Simulation summary

PBE predicts that alpha-silicon nitride (P31c, #159) (-2.4% strain along [11-20], no Poisson relaxation) has a calculated minimum direct band gap of 4.832 eV. As measured, unstrained Si3N4 (P31c) has an optical gap of 5.6 eV (powder, diffuse reflectance edge).
HSE06 predicts that ordered NaCl0.8Br0.2 (R-3m, #166) ((0001) in-plane biaxial strain of +2.4%) has a calculated minimum direct band gap of 5.611 eV.
PBE0@PBE gives GeBi2Sb2Se7 (P3m1, #156) (+4.5% shear, axes [1-100] and [0001]) (remark: doubtful: the step to a band edge, which was taken from another method's bands, may not hold here) a calculated minimum direct band gap of 0.706 eV.
PBE0 gives CuAu-ordered In0.5Ga0.5P (P-4m2, #115) a calculated minimum direct band gap of 2.688 eV. Experimentally, In0.5Ga0.5P (alloy, F-43m) has a band gap of 1.9 eV (295 K).
LDA predicts that a sheet of SnO (+4% uniaxial strain along a shortest lattice vector) has a calculated minimum direct band gap of 3.146 eV.
PBE0 gives pyrochlore Lu2Zr2O7 (Fd-3m, #227) a calculated minimum direct band gap of 4.628 eV.
optB88-vdW gives SrBa2F6 (P-3m1) a calculated minimum direct band gap of 6.733 eV.
r2SCAN+D3(BJ) gives 14H-SiC (P3m1) a calculated minimum direct band gap of 3.390 eV. Experimentally, SiC (cubic, F-43m) has a smallest direct gap of 6.0 eV (300 K).
GW (G0W0 from PBE) gives ordered Mg0.5Zn0.5O (R3m, #160) ((0001) in-plane biaxial strain of -4.5%) a calculated minimum direct band gap of 3.362 eV. Experimentally, Mg0.5Zn0.5O (alloy, P63mc) has a band gap of 4.5 eV (film).
PBEsol gives bismuth disulfide (C2/m, #12) (uniaxially strained by +1.6% along [100]) a calculated minimum direct band gap of 1.139 eV.
GW (G0W0 from PBE) predicts that ordered Hf0.5Zr0.5Se2 (P-4m2, #115) has a calculated minimum direct band gap of 0.838 eV.
PBE predicts that a sheet of NbReS4 has a calculated minimum direct band gap of 1.527 eV.